compound & space group & system & method & remark & result & measured \\
\hline
orthorhombic N4OTi5 & Immm, No. 71 & - & r²SCAN & 88% if the elements aren't told apart & dominant facet family's share of the equilibrium crystal shape (ECS) area 62 % & - \\
Ni3Al2Si3 & Pmmn & (010) surface, no spin & r²SCAN & - & work function 4.89 eV & - \\
rhombohedral Bi5K3Ni4Sc4Se2Y2 & R3m, No. 160 & - & r²SCAN+rVV10 & - & average surface energy of the equilibrium crystal shape 0.46 J/m2; dominant facet family's share of the equilibrium crystal shape (ECS) area 67 %; flatness of the Wulff polyhedron 3.88; crystal elongation from the Wulff construction 1; particle sphericity from the Wulff construction 0.68; formation energy E_f of 5 nm NPs -0.786 eV per atom & - \\
monoclinic Al2CaN4Sr2 & C2/c, No. 15 & - & r²SCAN & - & K_0 110 GPa & - \\
rhombohedral GeSrTe2 & R-3m, No. 166 & - & r²SCAN+rVV10 & - & shear modulus 28 GPa; Young's modulus (Y) 70 GPa & - \\
Cs3Y6Sb2AsTe6 & P-31m & (2-1-12) surface & r²SCAN+rVV10 & - & E_vac − E_VBM 4.19 eV & - \\
orthorhombic Al3CuN5P & C222_1, No. 20 & (041) surface & r²SCAN & may be polar & surface energy σ 2.46 J/m2 & - \\
Sr4Sm4Ga3AlO16 & P-1 & - & r²SCAN & or more & hole effective mass in the heaviest direction 50 m0 & - \\
tetragonal Al4La3O12Sr & P4/mmm, No. 123 & - & r²SCAN & - & shear modulus 112 GPa; Young's modulus (Y) 284 GPa & - \\
Nb3O7 & C2/m & - & r²SCAN & the magnetic order is undecided & maximum magnetic moment on an individual atom 0.19 μ_B; μ_0M 0.05 T; abs(P(E_F)) 4 %; energy by which FM order is favored over the best competing order 0.0 meV per magnetic atom & - \\
tetragonal Al4Fe5 & I4/mmm, No. 139 & - & r²SCAN & - & magnetic moment 1.38 μB/atom & - \\
Cs2S2 & Pbam & - & r²SCAN+rVV10 & - & formation energy per atom -1.16 eV per atom & - \\
rhombohedral tin diselenide (SnSe2) & R-3m, No. 166 & - & r²SCAN+rVV10 & - & average volume per atom 26.9 Å^3/atom & SnSe2 (P-3m1): volume 25.74 Å³/atom (diffraction) \\
P2O3 & P21 & - & HSE06 & - & computed smallest direct band-gap energy E_g,dir 1.87 eV & - \\
monoclinic aluminum tetraoxycarbide (Al4CO4) & Cc, No. 9 & - & r²SCAN & - & average volume per atom 11.8 Å^3/atom & Al4CO4 (Cmc21): volume 12.46 Å³/atom (diffraction) \\
Mn2Cr5SbO12 & P-3m1 & (10-10) surface & r²SCAN & on (10−10), next to Mn and O & r2SCAN dissociative adsorption energy of H2 (adjacent fragments) 0.21 eV & - \\
green phase Y211 & - & (011) surface, on: cation & r²SCAN & - & energy of adsorption of CO at a metal or metalloid ion site -0.87 eV & - \\
L12 CoNi3 & Pm-3m & - & r²SCAN & - & theoretical density 9.16 g/cm^3; energy above the convex hull of competing phases 29 meV atom⁻¹; cohesion energy 4.66 eV per atom; density of states at the Fermi energy 1.27 per eV per atom & - \\
orthorhombic As3Ba2Nb & Pnma, No. 62 & spin-unpolarized & r²SCAN+rVV10 & - & average volume per atom 31.2 Å^3/atom & - \\
rhombohedral Al4C11Nb4Si4 & R-3m, No. 166 & - & r²SCAN & - & magnetic moment 0.00 μB/atom & - \\
hexagonal barium chlorovanadate (Ba5V3O12Cl) & P6_3/m, No. 176 & neutral O vacancy defect (Va_O), O-rich conditions & r²SCAN+U & - & defect formation energy 5.29 eV & - \\
rhombohedral GeN4Nb3 & R-3m, No. 166 & - & r²SCAN & - & average volume per atom 11.5 Å^3/atom & - \\
monoclinic Co15IrPt56 & C2/m, No. 12 & - & r²SCAN & - & formation energy per atom -0.11 eV per atom & - \\
orthorhombic Ga7Li3N8 & Pmc2_1, No. 26 & - & r²SCAN & - & average volume per atom 10.9 Å^3/atom & - \\